Crystal; Symmetry; Method; Remark; Atomic volume [Å³ per atom]; measured
RbPt2Se2S; C2/m; HSE; -; 26.4; -
Pt4BiSb3Se4; Cm; BEEF-vdW; -; 23.9; -
KAsF4; C2; PBEsol+D3(BJ); -; 16.0; -
Mn3Sn; Fm-3m; r²SCAN; not the ground state; 16.3; Mn3Sn (P63/mmc): volume 15.77 Å³/atom (diffraction)
Ca2H3Br; P-3m1; GGA-PBEsol; -; 14.5; -
MgZn2Hg2Se2Te3; P1; DFT-LDA; -; 27.9; -
CaBe2P2; P-3m1; GGA-PBEsol; -; 15.6; -
Co2Ge3Sn; Aem2; GGA-PBEsol; -; 15.2; -
Pb2TeSe; Pmma; r2SCAN-L; -; 33.0; -
W2Nb2V3CrC6; Pm; HSE; -; 10.4; -
Rh3In4; R-3m; GGA-PBEsol; -; 18.0; -
La2AlGa; Cmcm; HSE; -; 26.0; -
Fe7Co; Fm-3m; GGA-PBEsol; doubtful; 10.0; -
IrNi5CuAu; Immm; SevenNet-l3i5 (machine-learned potential); -; 12.3; -
Ca2LaN2; C2/m; r2SCAN+D3(BJ); -; 21.8; -
Pt8AgPd3Ge4; Cm; r2SCAN+D3(BJ); -; 15.1; -
Y4Hf2As5P; Cm; GGA-PBEsol; -; 21.7; -
Cs6TeSO8F2; F-43m; GGA-PBEsol; -; 24.2; -
CoCuAl12; Cmmm; GGA-PBEsol; -; 15.0; -
TiTa2Ge3Si3; C2; r²SCAN; -; 15.1; -
Ba2AgSbO6; I4/m; r²SCAN; -; 14.6; -
Sc2TiZn6; P6/mmm; GGA-PBEsol; -; 15.9; -
NbVAu; Cmmm; PET-OMat-S (machine-learned potential); -; 16.4; -
Na2MgCl2Br2; Cmmm; HSE; -; 26.2; -